Computed values

r2SCAN meta-GGA predicts that Rh diffusing by the vacancy mechanism in cubic HfC (hafnium carbide) (space group Fm-3m) (substituting for Hf, as a complex with a vacant Hf site) has a q_Bader(Rh) at the transition state of 0.18 e, a magnetic moment of Rh at the transition state of 0 μB, a saddle-point relaxation volume of -1.1 Å^3 and a d_min(Rh-C) at the TS of 2.21 angstrom. r2SCAN+rVV10 predicts that Be/Zr co-substituted wurtzite GaN with cation-site fractions of 4.17% Be and 4.17% Zr (zero stress, one Ga44Be2Zr2N48 special quasirandom structure (SQS)) (remark: not checked against measurements) has a unit-cell parameter a of 3.181 angstrom and a c-axis length of 5.165 angstrom. PBEsol ΔSCF on r2SCAN+rVV10 geometries gives a surface W atom (bonded to 10 W, and to 3 C of the adsorbate; 0.1 Å above the adsorbate-free surface's top heavy atom) beside intact adsorbed Ru(EtCp)2 on clean W(110) surface (at a coverage of 0.88/nm²) (remark: its lab check passed, but had no case like this; partly dissociated, with a bond stretched by over 18%) a W 4f7/2 core-level binding energy relative to EF (calibrated against one experimental peak) of 31.28 eV and a ΔEB(W 4f7/2) relative to the substrate line of -0.11 eV. LDA on r2SCAN+rVV10 geometries predicts that a freestanding ZrO2 membrane with (111) faces and 6 cation layers, derived from the monoclinic P21/c polymorph (no surface passivation, Al incorporated mid-film on Zr sites, 2 per 49 Å² cell along with 1 oxygen vacancy) (remark: not checked against measurements) has an Al incorporation energy with corundum as the source and monoclinic ZrO2 as the sink of 1.547 eV per Al and an absolute change in vacuum-level offset upon doping of 0.36 eV. LAK on r2SCAN geometries gives a Zn atom (bonded to 5 O; 3.70 Å from the defect) at interstitial H (charge +1; as a hydroxyl; nearest metals Ga at 2.4 Å, In at 2.5 Å, Zn at 2.6 Å, Zn at 2.7 Å and In at 3.2 Å) in amorphous multicomponent oxide with In, Ga and Zn cations in a mole ratio of 2:1:3 (remark: such values missed their lab check; a learned potential made the glass; includes a lasting rearrangement of the glass) a ⁶⁷Zn NQCC (C_Q) of 17.1 MHz. LAK on r2SCAN geometries gives an In atom (bonded to 5 O; 3.28 Å from the defect) at two interstitial H from a split H2 (charge 0; as one H on metal and a hydroxyl; the metals nearest to either H are In at 1.7 Å, In at 2.7 Å, In at 2.8 Å, In at 2.9 Å and In at 3.2 Å) in a-In2O3 (remark: such values missed their lab check, which had only other elements; a learned potential made the glass; includes a lasting rearrangement of the glass) a ¹¹⁵In nuclear quadrupole coupling constant (C_Q) of 144 MHz. CCSD(T)//ωB97X-D3(BJ) predicts that the gas-phase dissociation Si(OH)2(OEt)2 → Si(OH)2(OEt) + OEt (remark: not checked against measurements; a structure keeps a stray imaginary mode) has a BDE(0 K) of 5.40 eV. r2SCAN+rVV10 predicts that a neutral Be atom on Al's site in clean AlAs(110) surface (slab model with a 1.36 nm² lateral cell) has an average Be–host bond length in the topmost atomic layer of 2.23 angstrom, an average bond distance ⟨r⟩ to the surrounding host atoms for Be in the second atomic plane of 2.28 angstrom, a mean Be–host bond length d_avg at a site in the third atomic layer of 2.30 angstrom, a d̄_Be-host, fourth atomic layer of 2.30 angstrom and an average bond length between a Be atom in the sixth atomic layer and its host neighbors of 2.30 angstrom. rev-vdW-DF2 predicts that the step N2O* → NO* + N* on DMBD-precovered Ru(0001) (1.3 DMBD/nm²) (1.59 nm² cell, dmbd: 2,3-dimethylbutadiene) (remark: this method missed its lab check on clean surfaces' barriers) has an Ea from the adsorbed reactant of 0.01 eV, a reverse reaction barrier with respect to separately adsorbed products of 2.23 eV and a transition-state energy relative to the gas-phase reactant of -1.36 eV. r2SCAN+rVV10 predicts that the reaction P-O + HBr → P-Br + H-O of one molecule with one P-O bond in phosphosilicate glass with one P to eight Si (modelled as Si32P4O74) (at one 1.55 Å bond picked as typical, with the attacked P bonded to 4 O, and the leaving O to 1 P and 1 Si at an angle of 152° to the bond) (remark: this method missed its lab check on reaction energies; the glass is a bond-switching model) has an energy of reaction from the separated gas molecule and glass, negative when energetically favored of 1.19 eV. rev-vdW-DF2 predicts that adsorbed SiCl2F2 on Ni–Si-terminated NiSi(010) (lattice constants ordered b < a < c) (remark: this method missed its lab check on binding energies) has a harmonic Gibbs free energy of adsorption at 10 Pa and 200 °C of 0.88 eV, a harmonic Gibbs free energy of adsorption at 10 Pa and 300 °C of 1.12 eV and a harmonic Gibbs free energy of adsorption at 10 Pa and 400 °C of 1.35 eV. HSE06 hybrid DFT predicts that interstitial Pt in wurtzite AlN (space group P63mc) (neutral charge state) has a minimum principal value of the onsite force-constant tensor Φii of the platinum atom of 4.5 eV/Å², an on-site force constant of Pt along the intermediate principal axis of 17.7 eV/Å² and a maximum principal value of the onsite force-constant tensor Φii of the platinum atom of 46.3 eV/Å². r2SCAN meta-GGA predicts that an O atom (bonded to 2 In and 1 Ga; 3.09 Å from the defect) at an O vacancy with one H 2.2 Å away (charge -1; as H on metal; the missing O was bonded to 1 In, 1 Ga and 1 Zn; the metals nearest to the vacant site are In at 1.6 Å, Ga at 1.7 Å, Zn at 2.5 Å, Zn at 2.7 Å and Ga at 3.7 Å) in amorphous InGaZnO4 (remark: such values missed their lab check; a learned potential made the glass; metals trap two of the electrons, and in HSE06 such forms are almost never as stable as charge +1) has an oxygen-17 quadrupolar coupling C_Q of 4.84 MHz and an EFG tensor asymmetry of 0.33. r2SCAN+rVV10 gives 1L-Ga2Se3 (α-In2Se3 type) (at ε_biax = -4%, coherent reversal of polarization with lattice frozen, initial state with lower metal fourfold-coordinated and upper sixfold, s is the path length over all atoms) (remark: not checked against measurements) an energy along the path relative to s = 0, at s = 2.1 Å of 99.3 meV per 5-atom cell. LDA on r2SCAN+rVV10 geometries predicts that a free-standing (111) slab of polar orthorhombic (Pca21) HfO2 with 5 cation layers (polar axis: c, substitution: 3 O → 2 N, substitutions per face per cell: 1, cell area: 45 Å²) (remark: not checked against measurements) has an E_vac at the face with positive polarisation charge referenced to E_vac at the face with negative polarisation charge of -1.34 eV. r2SCAN meta-GGA predicts that a Ga atom (bonded to 5 O; 3.52 Å from the defect) at interstitial H (charge -1; as H on metal; nearest metals Ga at 1.7 Å, In at 1.9 Å, Ga at 3.1 Å, Ga at 3.2 Å and In at 3.2 Å) in amorphous In-Ga mixed oxide with a molar In-to-Ga ratio of 1:2 (remark: such values missed their lab check; a learned potential made the glass; usually not the lowest form at this charge; includes a lasting rearrangement of the glass) has a ⁷¹Ga quadrupolar coupling constant C_Q of -15.8 MHz and an EFG tensor asymmetry of 0.67. ωB97M-V//ωB97X-D3(BJ) gives the gas-phase dissociation Cu(hfac)2 → Cu(hfac) + hfac (hfac: hexafluoroacetylacetonato) (remark: not checked against measurements) a BDE(0 K) of 3.15 eV. LAK on r2SCAN geometries predicts that an O atom (bonded to 2 Ga and 1 Zn; 3.61 Å from the defect) (the higher in coupling of 2 such) at an O vacancy (charge +2; the missing O was bonded to 4 Zn; nearest metals Zn at 2.2 Å, Zn at 2.6 Å, Zn at 2.8 Å, Ga at 3.1 Å and Zn at 3.3 Å) in amorphous Ga-Zn mixed oxide with a molar Ga-to-Zn ratio of 1:2 (remark: such values missed their lab check; a learned potential made the glass; includes a lasting rearrangement of the glass) has an oxygen-17 quadrupolar coupling C_Q of 5.31 MHz. PBEsol ΔSCF on HSE06 geometries predicts that an O atom (bonded to 1 Ga at 1.81 Å, 1 In at 2.06 Å and 1 Zn at 2.08 Å; 4.4 Å from the defect's centre; 4.9 Å into the amorphous InGaZnO4 from the interface) at a Ga vacancy with added 2 H (charge +1; 2.0 Å into the amorphous InGaZnO4 from the interface) in a stack of amorphous Al2O3 on an amorphous InGaZnO4 substrate (remark: atoms' shifts narrowly missed their lab check; one small model of the interface; includes a wider rearrangement of the stack) has a core-level shift (CLS) of O 1s from its mean binding energy inside the pristine (defect-free) amorphous InGaZnO4 of -0.20 eV, an initial-state O 1s CLS vs. the mean line of the defect-free a-InGaZnO4 interior of -0.39 eV and a core-hole screening part of the oxygen 1s XPS peak shift from the mean position inside the defect-free amorphous InGaZnO4 layer of 0.19 eV. ωB97M-V/C-PCM//B3LYP-D4 predicts that Si–Si bond scission by OH⁻ in water for the silicon model cluster SiH2F–SiH3 (associative pathway, 3 additional explicit waters, etchant concentration 1 mol/L) (remark: this method missed its lab check; rough, as its top isn't a saddle) has a log10 of the Eyring rate constant per bond (s⁻¹) at 25 °C and 1 M etchant of 6.5. r2SCAN+rVV10 predicts that a shorted MIM capacitor with a wurtzite Al0.67Sc0.33N(0001) dielectric and Mo(110) electrodes (8 cation planes thick, ordered alloy with zigzag chains of the rarer cation, at +2% biaxial strain, bcc Mo strained to fit the film, abrupt single-domain model, at the interface that the polarization points away from) (remark: not checked against measurements; the electrode is strained by up to 5.7%) has an interface distance d from the film's terminal cations to the electrode's first atomic layer of 2.50 angstrom, a vertical buckling in the electrode's terminating layer at the interface of 0.28 angstrom, a net Bader charge on the half of the electrode adjacent to the interface of 2.87 e/nm², a ⟨q_Bader⟩ of the film's outermost N atoms of -2.01 e and a maximum height of the film's N atoms above its outermost cation plane of 0.84 angstrom. HSE06 hybrid DFT gives a regular Si-Si bond with added NH near the interface of SiO2 on relaxed Si0.25Ge0.75(001) (0.7 Å into the Si0.25Ge0.75 from interface 2) (remark: one site in one model; its rebonding leaves an atom further out short of a bond) a net spin magnetic moment in charge state -2 of 0.00 μB. r2SCAN meta-GGA gives an O atom (bonded to 1 In, 1 Ga and 1 Zn; 3.21 Å from the defect) at an O vacancy (charge 0; the missing O was bonded to 1 In, 1 Ga and 1 Zn; nearest metals Ga at 1.6 Å, In at 1.6 Å, Zn at 2.0 Å, In at 3.3 Å and Zn at 3.4 Å) in amorphous In-Ga-Zn oxide (In:Ga:Zn = 2:1:2) (remark: not checked against measurements; a learned potential made the glass; with the core hole its sign may differ) an O 1s binding energy shift in the initial-state approximation, relative to the O mean in the pristine film of -0.33 eV and an initial-state O 1s core-level shift (CLS) from the same atom's binding energy in the pristine structure of -0.12 eV. HISS predicts that a Zn-on-Si substitution in zinc-blende SiC (total spin moment of 2 μB in the 0 charge state and 1 μB in the -1 charge state) (remark: such values missed their lab check) has a vertical emission energy for radiative electron capture at charge state 0 of 1.29 eV, a vertical absorption energy for exciting an electron from the defect at charge -1 to the conduction band of 2.13 eV, a vertical optical emission energy, defect to valence band, charge -1 before capture of 0.62 eV and a vertical optical ionization energy, hole to the valence band, initial charge state 0 of 1.46 eV. r2SCAN meta-GGA gives a silicon vacancy (V_Si) in the vicinity of the Si(001)-Si4O5N2 interface (Si side of interface 1, 2.1 Å in, site bound to 4 Si) (remark: one site in one model; a nearby site is lower; a lower state of another sort isn't counted; a broken-symmetry spin state; the same calculation in HSE06 missed its lab check) an effective correlation energy U (negative for negative-U behavior), charge state +1 of 0.18 eV, an effective correlation energy U (negative for negative-U behavior), charge state 0 of 0.62 eV and an effective correlation energy U (negative for negative-U behavior), charge state -1 of 0.56 eV. HSE06-D3(BJ)//r2SCAN+rVV10 predicts that the etch reaction LaCl3(s) + 2 PF3(g) → LaCl3(PF3)2(g) of bulk solid phase of LaCl3 (space group P63/m) (remark: only r2SCAN+rVV10 has a lab check's verdict) has a ΔE_rxn per atom removed (overall reaction) of 2.82 eV. Experimentally, Ni2Si (Pnma) has a = 5.001, b = 3.727, c = 7.054 Å (powder, Guinier X-ray diffraction, on the paper's own axes). r2SCAN meta-GGA gives orthorhombic Ni2Si (nickel silicide) (space group Pnma) (isotypic with Co2Si, axes chosen so that b < a < c) an a-axis lattice constant of 4.934 angstrom, a lattice parameter b of 3.696 angstrom and a unit cell dimension c of 7.003 angstrom. DFT-LDA predicts that polar orthorhombic (Pca21) Hf0.5Zr0.5O2 with Al on 6.25% of the cation sites and H on 3.12% of the anion sites (stress-free, one quasi-random Hf15Zr15Al2O62H2 cell) (remark: not checked against measurements) has a direction-averaged optical permittivity of 5.27. r2SCAN molecular dynamics predicts that the Te primary knock-on atom (PKA) in Sb2Te3 (tetradymite structure, PKA bonded to 3 Sb, 140-atom supercell at 0 K, r2SCAN+rVV10 lattice constants, recoil direction [0.68 -1 0.32 0.05], 28° off the nearest bond direction, impact parameter 1.2 Å to the Te atom 4.1 Å ahead) has a max. PKA displacement (E_PKA = 20.6 eV) of 4.96 angstrom. rev-vdW-DF2 gives an ordered monolayer of the amine C6H7N (R-NH2 → RNH2*, R = phenyl) on bare MgO(100) surface (remark: this kind of calculation missed its lab check; at one density or more, not every molecule is bonded to the surface) a most stable coverage by energy per molecule (among 3.25, 3.79 and 4.55) of 3.25 molecules/nm². rev-vdW-DF2//r2SCAN+rVV10 predicts that adsorbed Cl2 on clean GaAs(110) (molecularly adsorbed at 0.74 per nm²) (remark: the same calculation in r2SCAN+rVV10 missed its lab check; at best metastable, as a reacted form is lower in r2SCAN+rVV10) has a binding energy to the surface (negative if bound) of -0.75 eV. HSE06 hybrid DFT predicts that a vacancy on the Si site with added H near the Si2N2O/Si(001) interface (3.5 Å on the silicon side of interface no. 1) (remark: one site in one model) has a net spin magnetic moment in charge state -2 of 1 μB, a nearest-neighbour distance of the H atom (H–Si), q = -2 of 1.490 angstrom, a Q(H) from IAO analysis, charge state -2 of -0.06 e and a maximum on-site spin moment from Hirshfeld partitioning, on Si, charge state -2 of 0.29 μB.